Sc₃SiS₂ (Immm, #71), biaxially strained by +0.5% in the (001) plane by r²SCAN → density of electronic states g(E) within roughly 0.2 eV on either side of the Fermi level 0.294 states/eV per atom, E(ε) − E(0) 0.585 meV/atom, average of the two in-plane principal stresses (tension taken as positive) 0.982 GPa
ZrRhAl₅ (P4/mmm, #123), biaxially strained by -2.4% in the (100) plane by SevenNet-l3i5 (machine-learned potential) → volume per atom 17 A^3/atom
Hf₃TaBi₂As₂ (P3m1, #156) by HSE06 → ΔE_f -0.6 eV per atom
NbV₅C₃ (P31m, #157) by PBEsol → ΔE_f -0.5 eV per atom
Zr3C (P6322) by PBEsol → bulk modulus 130 GPa
ordered LaAu₂ZnAl₀.₅Ga₀.₅ (C222, #21) by HSE06 → computed bandgap energy 0.0 eV
2H-WS₂, +2.4% shear, axes [112̄0] and [11̄00] by GFN1-xTB (tight binding) → orientationally averaged effective hole mass (harmonic average) 0.640 m_e, E(ε) − E(0) 2.536 meV/atom, shear component of the stress tensor 1.982 GPa [experiment: WS2 (single-layer 2H, P63/mmc): hole mass 0.45 m_e (monolayer, doped, 85 K, ARPES)]
La₂Pd₂Tl (P4/mbm, #127), at p = 4.5 GPa by MACE-MPA-0 (machine-learned potential) → volume per atom 24 A^3/atom
Ca₃MnBi₂O₉ (P3̄m1, #164) by HSEsol → computed bandgap energy 0.0 eV
W (Fd3̄m, #227), biaxially strained by +0.75% in the (001) plane by GFN1-xTB (tight binding) → E(ε) − E(0) 1.291 meV/atom, average of the two in-plane principal stresses (tension taken as positive) 1.309 GPa
ordered Zr₂Te₂.₅S₀.₅ (C2/m, #12), biaxially strained by +3% in the (010) plane by PET-OMAD-S (machine-learned potential) → volume per atom 26 A^3/atom
Pb₂BiNbO₆ (C2/m, #12) by PBEsol → orientationally averaged effective hole mass (harmonic average) 0.485 m_e, optical transition energy (median) 4.977 eV
MnPd₁₁ (Immm, #71) by r²SCAN (remark: not the ground state) → density of electronic states g(E) within roughly 0.4 eV on either side of the Fermi level 1.117 states/eV per atom, spin polarization near the Fermi level -20.09 %, largest on-site spin moment 4.218 μ_B
Mg2AlNbO6 (Fm-3m) by BEEF-vdW → ΔE_f -2.5 eV per atom
CuAu-ordered GaP₀.₅As₀.₅ (P4̄m2, #115), biaxially strained by -2% in the (001) plane by PBEsol → E(ε) − E(0) 7.389 meV/atom, average of the two in-plane principal stresses (tension taken as positive) -2.746 GPa
BiSbSe2Te (P3m1), on the lattice of InSbSe2Te by HSE12 → computed minimum direct band gap 0.767 eV [experiment: unstrained BiSbSe2Te (alloy, R-3m): band gap 0.26 eV (5 K, onset of infrared transmittance)]